Compound, Symmetry, System, measured, Method, Remark, Result
C12H14N4O2, P21/c, P = 4.5 GPa, -, r²SCAN+D3(BJ), doubtful, harmonic average of the effective mass of holes over crystal directions 5.820 mₑ
6R-TaSe2, -, ε_biax = -0.5% in the (0001) plane, -, BEEF-vdW, -, N(E) within ~0.2 eV of E_F 0.629 states/eV per atom
YLa5Sb6, C2/m, -, -, r²SCAN, -, enthalpy of formation -1.5 eV/atom
BiBa2KO5, Immm, -, -, HSE06, -, calculated E_g 3.1 eV
AgBaF6, R-3m, -, -, r²SCAN, -, enthalpy of formation -2.2 eV/atom
Pd2CeCaAs2, Pmma, -, -, r²SCAN, doubtful: it includes the strain energy of another functional's geometry, enthalpy of formation -1.2 eV/atom
AgPdV2, P4/mmm, -, -, PET-OMat-S (machine-learned potential), -, bulk modulus B 156 GPa
Pt5Yb, Cm, ε_biax = +1% in the (001) plane, -, SevenNet-l3i5 (machine-learned potential), -, volume per atom 18 Å³/atom
MgBi2O6, P42/mnm, -1.5% uniaxial strain along [110], -, SevenNet-l3i5 (machine-learned potential), -, volume per atom 13 Å³/atom
Sn3S3Se2Te, P3m1, -, -, r²SCAN+rVV10, -, N(E) within ~0.2 eV of E_F 0.155 states/eV per atom
ZnTe, -, -, volume = 28.22 Å³/atom (diffraction), r²SCAN, -, volume per atom 29 Å³/atom
InV3, Cmcm, lattice fixed to that of V3Al, -, PBEsol, -, Debye temperature derived from elastic moduli 438.1 K
ordered In0.75Ga0.25Se, R3m, ε_biax = -1% in the (0001) plane, -, rev-vdW-DF2, -, calculated E_g 0.3 eV
MoAu2O4, Fd-3m, -, -, PBEsol, -, volume per atom 14 Å³/atom
ordered Mg0.75Zn0.25O, Pmmm, ε_biax = +1% in the (100) plane, -, PBEsol, -, a-axis lattice constant 2.977 Å; unit cell dimension b 4.266 Å; unit cell dimension c 6.033 Å; density 4.383 g cm⁻³; average nearest-neighbour interatomic distance 2.112 Å; minimum first-shell distance around O 2.096 Å
AlPSiS, P3m1, -, -, HLE16, -, average high-frequency dielectric constant 5.713; n_∞ (orientational average) 2.390; double refraction (n_e − n_o) -0.608
ordered Sn0.5Ge0.5SSe, Cm, -, -, r²SCAN+D3(BJ), -, enthalpy of formation -0.3 eV/atom
SiSn, P63mc, +2% biaxial strain in the (0001) plane, -, r²SCAN, -, volume per atom 28 Å³/atom
Ru2BiO6, P-31m, +2% biaxial strain in the (0001) plane, -, LAK, -, reflectance R at λ = 589 nm 17.51 %; optical constant n at 589 nm 2.145; 589 nm extinction coefficient 0.715; optical constant n at 193 nm 2.169; 193 nm extinction coefficient 1.817
PtNi3, I4/mmm, spins ferromagnetic, -, r²SCAN, -, calculated E_g 0.0 eV
WLa2O6, C2/m, -, -, PBEsol, doubtful, harmonic average of the effective mass of holes over crystal directions 2.354 mₑ
GaNiU, P-62m, -, "saturation moment per atom = 0.433 μB (single crystal, along c)", PBEsol, -, net magnetization 0.6 μB/atom
Zn4STe3, P3m1, -, -, vdW-DF-cx, -, volume per atom 26 Å³/atom
RbBrF, I4/mmm, -, -, TM, -, calculated lowest direct bandgap 2.534 eV